Simulation summary

When fluorite cadmium fluoride [Fm-3m, #225] is calculated with PBEsol, the V/N is 13.0 A^3/atom. In the lab, it shows a volume of 13.03 Å³/atom (diffraction).
We ran BLYP on AlB2-type lutetium diboride [P6/mmm, #191] and found that its unit-cell edge length a is 3.255 Å and its cell length c is 3.760 Å. In experiments on LuB2 (P6/mmm), a = 3.239, c = 3.694 Å (hexagonal AlB2 type, powder XRD).
We ran r²SCAN0 on δ-yttrium(III) sulfide [P2$_{1}$/m, #11] and found that its unit-cell edge length a is 10.186 Å, its unit-cell parameter b is 4.030 Å, its cell length c is 17.602 Å and its unit cell parameter beta is 98.65 degrees.
When zinc-blende boron phosphide [F-43m, #216] is calculated with rVV10, the TO(Γ) frequency is 792 1/cm. In the lab, it shows a zone-centre TO phonon of 24.6 THz.
We ran vdW-DF-cx on La$_{5}$Ge$_{3}$ [P6$_{3}$/mcm, #193] and found that its ΔE$_{f}$ is -0.71 eV atom⁻¹.
We ran HSE06 on SbTeI [C2/m] and found that its ΔE$_{f}$ is -0.26 eV atom⁻¹. In the lab, SbTeI (C2/m) shows a formation enthalpy of -55.9 kJ/mol (at 298 K, by electromotive force measurements).
When CsHoZnTe$_{3}$ [Cmcm, #63] is calculated with rVV10, the ΔE$_{f}$ is -1.08 eV atom⁻¹.
We ran B3LYP on TmAu$_{3}$ [Pmmn, #59] and found that its unit-cell edge length a is 5.075 Å, its unit-cell parameter b is 6.315 Å and its cell length c is 5.115 Å. In experiments on TmAu3 (Pmmn), a = 5.068, b = 6.03, c = 4.93 Å (diffraction, on the paper's own axes).
We ran HSE06, corrected for spin-orbit coupling on LaPt [Cmcm, #63] and found that its ΔE$_{f}$ is -1.23 eV atom⁻¹. In the lab, it shows a formation enthalpy of -199 kJ/mol (298 K, high temperature calorimetry).
We ran PBE+D3, Reuss's bound, as under hydrostatic pressure on CuCrO2 [R-3m] and found that its bulk modulus B is 134 GPa. When it is measured, the bulk modulus is 156.7 GPa (powder, high-pressure X-ray diffraction).
When RuGa$_{2}$ [Fddd, #70] is calculated with HSE06+D3, the ΔE$_{f}$ is -0.65 eV atom⁻¹. Experiment gives it a formation enthalpy of -123 kJ/mol (powder, high-temperature direct synthesis calorimetry).
We ran rev-vdW-DF2 on hcp osmium and found that its elastic stiffness constant C$_{33}$ is 846 GPa, its elastic stiffness constant C$_{44}$ is 260 GPa and its elastic stiffness constant C$_{66}$ is 262 GPa. In experiments on it, the C33 is 819.9 GPa (single crystal, 300 K), the C44 is 259.2 GPa (single crystal, 300 K) and the C66 is 268 GPa (single crystal).
When AlB2-type chromium diboride is calculated with PBE+D3, the bulk modulus B is 277 GPa. In experiments on CrB2 (P6/mmm), the bulk modulus is 228 GPa.
When HoIr [Pm-3m, #221] is calculated with rev-vdW-DF2 (remark: 4f moments left out), the m$_{spin}$(Ir) is 0.00 μ_B.
When cubic CoSe2 [Pa-3] is calculated with B3LYP, the total magnetic moment per atom is 0.33 Bohr magnetons per atom.
We ran BLYP on filled skutterudite LaFe$_{4}$Sb$_{12}$ and found that its longitudinal velocity of sound is 4.27 km s⁻¹, its speed of sound (shear) is 2.57 km s⁻¹ and its T$_{Debye}$ is 290 K. Experimentally, it has a longitudinal speed of sound of 4.6 km/s (skutterudite, 298 K, 99% dense), a transverse speed of sound of 2.71 km/s (skutterudite, 298 K, 99% dense) and a Debye temperature of 315 K (skutterudite, 298 K, from elastic constants, 99% dense).